We ran r²SCAN+rVV10 on As2Te2Se (R-3m) and found that its single-axis rms displacement u_rms (As, 298 K) is 0.147 Å, its single-axis rms displacement u_rms (Te, 298 K) is 0.105 Å and its single-axis rms displacement u_rms (Se, 298 K) is 0.119 Å.
We ran HSE06 with spin–orbit coupling on free holes in InB3O6 (C2) and found that its Seebeck coefficient S at T = 300 K and doping concentration 1e+18 cm⁻³ is 631 uV/K, its Seebeck coefficient S at T = 300 K and doping concentration 1e+19 cm⁻³ is 434 uV/K, its Seebeck coefficient S at T = 300 K and doping concentration 1e+20 cm⁻³ is 241 uV/K and its Seebeck coefficient S at T = 300 K and doping concentration 1e+21 cm⁻³ is 88 uV/K.
When V3Zn2N (P4_132) is calculated with r²SCAN with spin–orbit coupling (remark: The undoped crystal's own electrons and holes change the coefficient by 10 μV/K or more up to 10²¹ per cm³ at 300 K, up to 10²¹ at 600 K and up to 10²¹ at 900 K, and the second set's often at heavier doping and lower temperature too. Those values, of which some even have their sign reversed, hang on the overlap, and on giving electrons and holes the same relaxation time. r2SCAN can close a real gap. HSE06 gives these bands no gap), the thermopower S (undoped, T = 300 K) is -37 uV/K, the thermopower S (undoped, T = 600 K) is -20 uV/K and the thermopower S (undoped, T = 900 K) is 1 uV/K.
When LaRh2Sn2 (P4/nmm) is calculated with PBEsol with spin–orbit coupling, the superconducting transition temperature for μ* = 0.10 is 2.4 K and the superconducting transition temperature for μ* = 0.16 is 1.1 K.
When SrMg2V2O8 (I41cd) (at 300 K) is calculated with r²SCAN, the lattice thermal conductivity is 1.8 W/m-K, the κ_lat without phonon-isotope scattering is 1.8 W/m-K, the lattice thermal conductivity of a polycrystal with 100 nm grains is 1.6 W/m-K, the lattice heat diffusivity is 0.71 mm²/s, the ρc_v is 2.50 MJ/(m³ K) and the heat-capacity-weighted anharmonic phonon linewidth as a percentage of frequency is 2.7.
We ran r²SCAN with spin–orbit coupling on holes in Cd2ZnS3 (Imm2) and found that its Seebeck coefficient S at T = 300 K and doping concentration 1e+18 cm⁻³ is 543 uV/K, its Seebeck coefficient S at T = 300 K and doping concentration 1e+19 cm⁻³ is 351 uV/K, its Seebeck coefficient S at T = 300 K and doping concentration 1e+20 cm⁻³ is 189 uV/K and its Seebeck coefficient S at T = 300 K and doping concentration 1e+21 cm⁻³ is 72 uV/K.
We ran HSE06 with spin–orbit coupling on Bi3AsSe3 (P21/m) and found that its intrinsic charge-carrier density (ni, 300 K) is 7.8e+17 per cm³, its intrinsic charge-carrier density (ni, 600 K) is 8.1e+18 per cm³ and its intrinsic charge-carrier density (ni, 900 K) is 3e+19 per cm³.
We ran r²SCAN on Cu2C5NH4SCl (Pc) and found that its highest LO frequency of the IR-active modes is 3185 cm-1.
We ran r²SCAN+U on Mn4SiO7 (P6_3) (at 300 K) and found that its median speed of heat-carrying phonons along the lowest-κ direction is 2.4 km s⁻¹ and its median lifetime of heat-carrying phonons along the direction of lowest thermal conductivity is 11 ps.
When Na2SeO4 (Fddd) is calculated with r²SCAN, the atomic volume is 14 Å3/atom. Measurements on it find a volume of 13.94 Å³/atom (diffraction).
We ran HSE06 with spin–orbit coupling on free holes in SrAu2GeSe4 (I222) and found that its Seebeck coefficient S at T = 600 K and doping concentration 1e+18 cm⁻³ is 503 uV/K, its Seebeck coefficient S at T = 600 K and doping concentration 1e+19 cm⁻³ is 307 uV/K and its Seebeck coefficient S at T = 600 K and doping concentration 1e+20 cm⁻³ is 128 uV/K.
When Sr2InGaO5 (Cmc21) is calculated with r²SCAN, the highest LO frequency of the IR-active modes is 668 cm-1.
We ran r²SCAN on DyIrSi (Pnma) and found that its single-axis rms displacement u_rms (Dy, 298 K) is 0.070 Å, its single-axis rms displacement u_rms (Ir, 298 K) is 0.066 Å and its single-axis rms displacement u_rms (Si, 298 K) is 0.073 Å.
When free carriers (electrons) in KSb2 (C2/m) is calculated with r²SCAN with spin–orbit coupling (remark: The undoped crystal's own electrons and holes change the coefficient by 10 μV/K or more up to 10¹⁸ per cm³ at 600 K and up to 10¹⁹ at 900 K, and the second set's often at heavier doping and lower temperature too. Those values hang on the gap, and on giving electrons and holes the same relaxation time. r2SCAN usually makes a gap too narrow. HSE06 gives these bands a gap of 0.64 eV), the Seebeck coefficient S at T = 900 K and doping concentration 1e+18 cm⁻³ is -154 uV/K, the Seebeck coefficient S at T = 900 K and doping concentration 1e+19 cm⁻³ is -250 uV/K, the Seebeck coefficient S at T = 900 K and doping concentration 1e+20 cm⁻³ is -196 uV/K and the Seebeck coefficient S at T = 900 K and doping concentration 1e+21 cm⁻³ is -89 uV/K.
We ran r²SCAN with spin–orbit coupling on free holes in α-SnO (remark: The undoped crystal's own electrons and holes change the coefficient by 10 μV/K or more up to 10²⁰ per cm³ at 300 K, up to 10²⁰ at 600 K and up to 10²⁰ at 900 K, and the second set's often at heavier doping and lower temperature too. Those values, of which some even have their sign reversed, hang on the gap, and on giving electrons and holes the same relaxation time. r2SCAN usually makes a gap too narrow. HSE06 gives these bands a gap of 0.27 eV) and found that its Seebeck coefficient S at T = 300 K and doping concentration 1e+18 cm⁻³ is -103 uV/K, its Seebeck coefficient S at T = 300 K and doping concentration 1e+19 cm⁻³ is -38 uV/K, its Seebeck coefficient S at T = 300 K and doping concentration 1e+20 cm⁻³ is 166 uV/K and its Seebeck coefficient S at T = 300 K and doping concentration 1e+21 cm⁻³ is 36 uV/K.
We ran r²SCAN on ThNF (R-3m) and found that its static εr is 19.
We ran r²SCAN on perovskite NdRhO3 (at 600 K) and found that its median free path of the heat carriers is 12 nm, its median speed of heat-carrying phonons is 2.8 km s⁻¹ and its thermal-conductivity-weighted median phonon lifetime is 4.4 ps.
We ran r²SCAN+rVV10 on C2H4O2N2 (P21/c) and found that its C-projected ⟨ωph⟩ is 914 cm-1, its H-projected ⟨ωph⟩ is 1674 cm-1, its O-projected ⟨ωph⟩ is 458 cm-1 and its N-projected ⟨ωph⟩ is 752 cm-1.
When SrIr2P2 (P3221) is calculated with r²SCAN, the lattice vibrational free energy at 50 K is 41 meV per atom, the lattice vibrational free energy at 100 K is 38 meV per atom, the lattice vibrational free energy at 200 K is 22 meV per atom, the lattice vibrational free energy at 298 K is -4 meV per atom, the lattice vibrational free energy at 600 K is -125 meV per atom and the lattice vibrational free energy at 1000 K is -342 meV per atom.
We ran r²SCAN with spin–orbit coupling on ordered MgTe0.5S0.5 (R3m) and found that its ratio of electrical conductivity to relaxation time at 900 K without doping is 4.9e-05 ×10¹⁸ per Ω m s.
When Cs3MnBr5 (I4/mcm) is calculated with r²SCAN+U+rVV10 (remark: without LO-TO splitting), the highest-frequency Γ mode without LO–TO splitting is 238 cm-1.
When the Te 3d core level of Zn4TeSe3 (P-43m) (reference: NiTe2, in space group 164) is calculated with r²SCAN, the electron binding energy with the valence band edge Ev taken as zero is 572.00 eV, the shift in binding energy is -0.62 eV, the initial-state component of the XPS chemical shift is -1.77 eV and the relaxation contribution to the binding energy shift is 1.15 eV.
We ran r²SCAN+U+rVV10 on CrOCl (Pmmn) and found that its √⟨u_a²⟩ of Cl at 298 K is 0.079 Å, its Cl rms displacement from equilibrium along b, ⟨u_b²⟩^(1/2), at 298 K is 0.143 Å and its Cl c-axis RMS displacement at 298 K is 0.092 Å.
We ran r²SCAN on Ca4TaN4 (P-1) and found that its √⟨u_a²⟩ of Ca at 298 K is 0.087 Å, its Ca rms displacement from equilibrium along b, ⟨u_b²⟩^(1/2), at 298 K is 0.090 Å, its Ca c-axis RMS displacement at 298 K is 0.090 Å, its √⟨u_a²⟩ of Ta at 298 K is 0.064 Å, its Ta rms displacement from equilibrium along b, ⟨u_b²⟩^(1/2), at 298 K is 0.069 Å and its Ta c-axis RMS displacement at 298 K is 0.068 Å.
We ran r²SCAN with spin–orbit coupling on holes in Sr4As2O (I4/mmm) and found that its maximum power factor per unit relaxation time (PF/τ) at 300 K is 8.2 ×10¹⁰ W/(m K² s), its maximum power factor per unit relaxation time (PF/τ) at 600 K is 19 ×10¹⁰ W/(m K² s) and its maximum power factor per unit relaxation time (PF/τ) at 900 K is 33 ×10¹⁰ W/(m K² s).
We ran r²SCAN with spin–orbit coupling on electrons in Bi3SbS6 (P21/m) (remark: The undoped crystal's own electrons and holes change the coefficient by 10 μV/K or more up to 10¹⁸ per cm³ at 900 K, and the second set's often at heavier doping and lower temperature too. Those values hang on the gap, and on giving electrons and holes the same relaxation time. r2SCAN usually makes a gap too narrow. HSE06 gives these bands a gap of 1.19 eV) and found that its Seebeck coefficient S at T = 600 K and doping concentration 1e+18 cm⁻³ is -543 uV/K, its Seebeck coefficient S at T = 600 K and doping concentration 1e+19 cm⁻³ is -347 uV/K, its Seebeck coefficient S at T = 600 K and doping concentration 1e+20 cm⁻³ is -160 uV/K and its Seebeck coefficient S at T = 600 K and doping concentration 1e+21 cm⁻³ is -48 uV/K.
When ordered MgSnAs0.5P1.5 (C2) (at 300 K) is calculated with r²SCAN+rVV10, the median free path of the heat carriers is 220 nm, the median speed of heat-carrying phonons is 2.6 km s⁻¹ and the thermal-conductivity-weighted median phonon lifetime is 79 ps.
When SrGeWO6 (P312) (at 600 K) is calculated with r²SCAN, the a-axis lattice thermal conductivity is 2.5 W/m-K, the LTC along the b-axis is 2.5 W/m-K and the lattice thermal conductivity along [001] is 1.6 W/m-K.
When free holes in chalcopyrite GaAs0.5P0.5 is calculated with HSE06 with spin–orbit coupling, the Seebeck coefficient S at T = 900 K and doping concentration 1e+18 cm⁻³ is 647 uV/K, the Seebeck coefficient S at T = 900 K and doping concentration 1e+19 cm⁻³ is 450 uV/K, the Seebeck coefficient S at T = 900 K and doping concentration 1e+20 cm⁻³ is 261 uV/K and the Seebeck coefficient S at T = 900 K and doping concentration 1e+21 cm⁻³ is 110 uV/K.
When electrons in Li2O2 (Pnma) is calculated with r²SCAN with spin–orbit coupling, the maximum power factor per unit relaxation time (PF/τ) at 300 K is 77 ×10¹⁰ W/(m K² s), the maximum power factor per unit relaxation time (PF/τ) at 600 K is 150 ×10¹⁰ W/(m K² s) and the maximum power factor per unit relaxation time (PF/τ) at 900 K is 200 ×10¹⁰ W/(m K² s).
When Ba2Te3O8 (C2/c) is calculated with r²SCAN and r²SCAN+rVV10, the highest LO frequency of the IR-active modes is 783 cm-1.
When IrN2 (P2_1/c) (at 300 K) is calculated with r²SCAN, the cutoff frequency for 50% of the phonon heat transport is 122 cm-1 and the cutoff frequency for 90% of the phonon heat transport is 210 cm-1.